## Al3NiLa in Pnma
DFT (r2SCAN) results
mean interband ε2 from 800 to 2500 nm: 34

## Sn2PTe in R-3m
r2SCAN+rVV10 results
reflectance (450 nm): 70 %
reflectance (550 nm): 72 %
reflectance (633 nm): 75 %
reflectance (650 nm): 74 %

## Rh6SrSiP3 in P-6m2
DFT (r2SCAN) results
remark: metallic, and in good metals electrons carry most of the heat
bulk over shear modulus: 2.89
longitudinal sound speed: 5.89 km/s
transverse sound speed: 2.87 km/s
mean sound speed: 3.22 km/s
Debye temperature: 393 K
minimum lattice thermal conductivity: 1.1 W/(m K)

## BiSrO2Cl in Cmcm
r2SCAN + spin-orbit coupling results
r2SCAN gap with the coupling: 3.58 eV
experimental value: band gap 3.5 eV (powder)

## C12H24S4 in P2_1
r2SCAN+rVV10 results
electron mass (at 32° from a): 6.3 m_e
electron mass (along b): 8.9 m_e
electron mass (at 21° from [101]): 10 m_e

## La2NiIr in P21/m
DFT (r2SCAN) results
remark: metallic, and in good metals electrons carry most of the heat
bulk over shear modulus: 3.45
longitudinal sound speed: 3.26 km/s
transverse sound speed: 1.49 km/s
mean sound speed: 1.68 km/s
Debye temperature: 175 K
minimum lattice thermal conductivity: 0.42 W/(m K)

## Sc4TeS2 in Cmcm
DFT (r2SCAN) results
elastic constant (C11): 150 GPa
elastic constant (C12): 63.3 GPa
elastic constant (C13): 60.8 GPa
elastic constant (C22): 118 GPa
elastic constant (C23): 76.3 GPa
elastic constant (C33): 129 GPa

## OsRhLi4O6 in C2
DFT (r2SCAN) results
mean Bader basin volume (Li): 2.9 Å³
mean Bader basin volume (Rh): 11.5 Å³
mean Bader basin volume (Os): 10.6 Å³
mean Bader basin volume (O): 12.4 Å³

## NdTlSe2 in R-3m
r2SCAN+rVV10 results
mean electron mass: 0.71 m_e

## PaScLiSe4 in Imma
r2SCAN+rVV10 results
energy of formation: -1.70 eV/atom

## BiY6P3S2 in C2/m
DFT (r2SCAN) results
elastic constant (C46): -7.2 GPa

## BiTi6Hf in Amm2
DFT (r2SCAN) results
mean Bader basin volume (Hf): 23.1 Å³
mean Bader basin volume (Ti): 16.3 Å³
mean Bader basin volume (Bi): 30.8 Å³